DFT results

r²SCAN+rVV10 run on lithium metaphosphate in R-3 finished: volume = 14 Å3/atom; vs experiment: LiPO3 (P21/c): volume 11.91 Å³/atom (diffraction)
DFT (r2SCAN) run on Na5As2H in Cmc21 finished: volume = 23 Å3/atom
DFT (r2SCAN) run on Na2KB3O6 in P21/c finished: volume = 12 Å3/atom
r²SCAN+rVV10 run on AuSrNa3 in Pmmn finished: volume = 34 Å3/atom
DFT (r2SCAN) run on SrSiS2 in P21/m finished: volume = 28 Å3/atom
r²SCAN+rVV10 run on AlKSe2 in C2/c, without spin polarization finished: volume = 29 Å3/atom
r²SCAN+rVV10 run on InSn2IBr4 in I4/mcm finished: volume = 33 Å3/atom
DFT (r2SCAN) run on Rh3TiH in Pm-3m finished: volume = 12 Å3/atom
DFT (r2SCAN) run on lithium borohydride in Cc, without spin polarization finished: volume = 8 Å3/atom
r²SCAN+D4 run on NbSeBr in C2/m finished: volume = 25 Å3/atom
DFT (r2SCAN) run on TlPd6NaB2 in P6/mmm finished: volume = 15 Å3/atom
DFT (r2SCAN) run on Sn3(PO4)F3 in R3 finished: volume = 17 Å3/atom; vs experiment: volume 17.34 Å³/atom (diffraction)
r²SCAN+rVV10 run on NaIO2F2 in P2/c finished: volume = 16 Å3/atom; vs experiment: NaIO2F2 (Cmcm): volume 15.43 Å³/atom (293 K, diffraction)
DFT (PBEsol) run on SnGa2SiS6 in P1 finished: volume = 23 Å3/atom
r²SCAN+rVV10 run on Cs2GeCl4 in Cmcm, without spin polarization finished: volume = 34 Å3/atom
hybrid DFT (HSE06) run on Ti2Nd2O5Se2 in I4/mmm finished: volume = 16 Å3/atom
DFT (r2SCAN) run on TiCd in P4/nmm finished: volume = 19 Å3/atom; vs experiment: volume 18.88 Å³/atom (diffraction)
DFT (r2SCAN) run on CaPd2H2 in P6/mmm finished: volume = 13 Å3/atom
DFT (r2SCAN) run on Sn2MgLi2 in I4/mmm finished: volume = 20 Å3/atom
DFT (r2SCAN) run on MgBaGe in Pnma finished: volume = 29 Å3/atom; vs experiment: MgBaGe (P4/nmm): volume 28.42 Å³/atom (diffraction)
DFT (r2SCAN) run on Rh3H8 in I4/mmm finished: volume = 7 Å3/atom
r²SCAN+rVV10 run on ThIrSi in I41md finished: volume = 21 Å3/atom
rev-vdW-DF2 run on CuAsTe in P21/c finished: volume = 24 Å3/atom
DFT (r2SCAN) run on PbLa2S4 in I-42d finished: volume = 24 Å3/atom